Calculated properties

LAK run on face-centered cubic Ir finished: density of states within about 0.2 eV of the Fermi level = 0.896 states/eV per atom, mean Fermi velocity = 8.050 10⁵ m/s
optB88-vdW run on simple cubic As finished: bulk modulus = 70 GPa; vs lab value: As (R-3m): bulk modulus 63.1 GPa (298 K)
PBE run on orthorhombic Ti3Mo3Ga4 (Amm2) finished: formation energy = -0.26 eV/atom
r²SCAN run on wurtzite BeTe, (0001) biaxial strain, ε = -1.5% finished: mean electronic relative permittivity = 6.956; vs lab value: unstrained BeTe (F-43m): electronic permittivity 6.9
PBE run on orthorhombic Rb2FCl (Pma2), -1.5% strain along the [100] axis, no transverse cell relaxation finished: mean electron effective mass = 0.49 m_e
SevenNet-0 (machine-learned potential) run on Ba2LiAlO4 (P4/mmm) (remark: without LO-TO splitting) finished: highest zone-center phonon frequency = 841 cm-1
PBE+U run on monoclinic Eu2Pd4Bi5 (P2_1/m) finished: formation energy = -0.51 eV/atom
PET-MAD-S 1.6 (machine-learned potential) run on Cu2TlTe2 (I4/mmm), -0.5% biaxial strain in the (001) plane finished: energy relative to the unstrained cell = 0.180 meV/atom, mean in-plane stress, positive in tension = -0.234 GPa
PET-OMat-S+D3(BJ) (machine-learned potential) run on monoclinic In5GaP6 (Pm), -4.5% strain along the [010] axis, no transverse cell relaxation finished: energy relative to the unstrained cell = 19.04 meV/atom, uniaxial stress, positive in tension = -5.717 GPa
PBE run on trigonal Mg2Hg3Zn3S8 (P3m1), (0001) biaxial strain, ε = +2% finished: lattice constant a = 4.113 Å, lattice constant c = 26.15 Å, density = 4.781 g/cm³, mean distance to the nearest neighbour = 2.453 Å, shortest distance from Zn to its first shell of neighbours = 2.352 Å, longest distance from Zn to its first shell of neighbours = 2.471 Å
r²SCAN run on MoAl2 (P4/mmm), -1.5% biaxial strain in the (001) plane finished: volume = 18.5 Å³/atom
PBE run on RuCo3 (C2/m) finished: formation energy = 0.15 eV/atom
vdW-DF-cx run on HfWMo2N4 (P2/m) finished: calculated band gap = 0.00 eV
r²SCAN run on tetragonal Si2GeSn (P-4m2), (110) biaxial strain, ε = -0.5% (remark: without LO-TO splitting) finished: highest zone-center phonon frequency = 385 cm-1
r²SCAN run on MoSSe, sheet finished: mean distance to the nearest neighbour = 2.464 Å, height between the outermost atoms = 3.456 Å, lattice constant a = 3.241 Å, lattice constant b = 5.637 Å, mean distance from the Mo site to its 6 nearest neighbours = 2.486 Å
PBE+D3(BJ) run on tetragonal LiNa2SbI6 (P4/m) finished: volume = 37.6 Å³/atom
mBJ run on monoclinic Sn3SeTe2 (C2/m), ε_[010] = +1.6%, uniaxial (remark: doubtful: the gap is so narrow that the bands may be crossed or inverted) finished: calculated smallest direct gap = 0.134 eV
r²SCAN run on YAH (YAlO3), ε_[1-100] = -2.4%, uniaxial finished: volume = 11.6 Å³/atom; vs lab value: unstrained YAlO3 (P63/mmc): volume 12.34 Å³/atom (diffraction)
LDA run on monoclinic InGaO3 (Cm), ε_[001] = +1%, uniaxial finished: mean electron effective mass = 0.18 m_e
PBE run on hexagonal HoV4B (P6/mmm) finished: lattice constant a = 5.437 Å, lattice constant c = 7.035 Å
PBE+U run on orthorhombic GdTiSb3 (Pbcm) finished: volume = 25.4 Å³/atom
PBE run on CdZnSSe (Pmm2), +1% biaxial strain in the (010) plane (remark: doubtful) finished: static dielectric constant = 11.1
PBE+D3(BJ) run on hexagonal WMoSe4 (P-6m2), (0001) biaxial strain, ε = +0.75% finished: energy relative to the unstrained cell = 1.450 meV/atom, mean in-plane stress, positive in tension = 1.653 GPa
PET-OMAD-S (machine-learned potential) run on monoclinic In2PAs (Cm) finished: formation energy = -0.20 eV/atom
PBEsol run on Cr2GaC MAX phase (P6_3/mmc), +3% strain along the [1-100] axis, no transverse cell relaxation finished: mean distance to the nearest neighbour = 2.124 Å, shortest distance from C to its first shell of neighbours = 1.952 Å, longest distance from C to its first shell of neighbours = 1.977 Å
PBE run on monoclinic Pt3PdSi4 (Pm), (010) biaxial strain, ε = +2.25% finished: density of states within about 0.2 eV of the Fermi level = 0.251 states/eV per atom, energy relative to the unstrained cell = 8.868 meV/atom, mean in-plane stress, positive in tension = 3.953 GPa
SevenNet-l3i5 (machine-learned potential) run on Pb2SSe (C2/m) finished: formation energy = -0.55 eV/atom
PBEsol run on BaSrMg4Bi4 (P-3m1), +1.2% uniaxial strain along [1-100] finished: calculated band gap = 0.35 eV
LAK run on rhombohedral PtNiCu2 (R3m) finished: net magnetic moment = 0.24 μB/atom
SCAN run on cubic HfSiO4 (F-43m) finished: calculated band gap = 5.33 eV; vs lab value: HfSiO4 (amorphous): band gap 6.0 eV
vdW-DF-C09 run on C15 ScIr2 (Fd-3m) finished: calculated band gap = 0.00 eV; vs lab value: band gap 0 eV (C15, a metal, no gap)
PBE run on W3Se5S, nanosheet, +2% equibiaxial in-plane strain finished: energy relative to the unstrained cell = 11.30 meV/atom, mean in-plane stress, positive in tension = 2.760 N/m